## Hf$_{3}$Zr$_{3}$CN$_{5}$ (P2/m), neutral Hf on the Zr site (next to 6 N), supercell size: 24 atoms
DFT-PBE results
density of electronic states g(E) within roughly 0.4 eV on either side of the Fermi level: 0.283 states/eV per atom

## InN (F-43m)
DFT-PBEsol results
average volume per atom: 15.5 Å³ per atom
experimental value: InN (P63mc): volume = 15.39 Å³/atom (diffraction)

## niobium disulfide, isolated sheet
DFT-PBE results
density of electronic states g(E) within roughly 0.4 eV on either side of the Fermi level: 0.528 states/eV per atom

## ordered MgS$_{0.75}$Te$_{0.25}$ (Pm), Br-on-Te substitution (site 2 of 2), 1 of 4 replaced
DFT (r2SCAN) results
cell spin magnetic moment: 1 Bohr magnetons
largest single-site spin moment (m$_{max}$): 0.065 Bohr magnetons

## gallium antimonide
HSE03 results
calculated E$_{gap}$: 0.70 eV
experimental value: band gap = 0.72 eV (cubic, 300 K)

## B4 magnesium selenide
DFT-PBEsol results
lattice parameter a: 4.219 Å
c-axis lattice parameter: 6.782 Å
mass per unit volume: 3.280 g cm⁻³
mean nearest-neighbour distance: 2.569 Å
shortest nearest-neighbor distance: 2.569 Å
experimental value: a = 4.145, c = 6.723 Å (hexagonal); MgSe (rock salt, Fm-3m): density = 4.2 g/cm³

## ordered Ge$_{0.9}$Sn$_{0.05}$Si$_{0.05}$ (Cm)
DFT (LDA) results
ΔE$_{f}$: 0.02 eV per atom

## t-zirconia, Cl-on-O substitution, 1 of 16 replaced
DFT-PBE results
calculated widest gap in the density of states around E$_{F}$: 3.271 eV
calculated ε(lowest unoccupied) − ε(highest occupied): 0.137 eV
experimental value: undoped ZrO2 (tetragonal, P42/nmc): band gap = 5.8 eV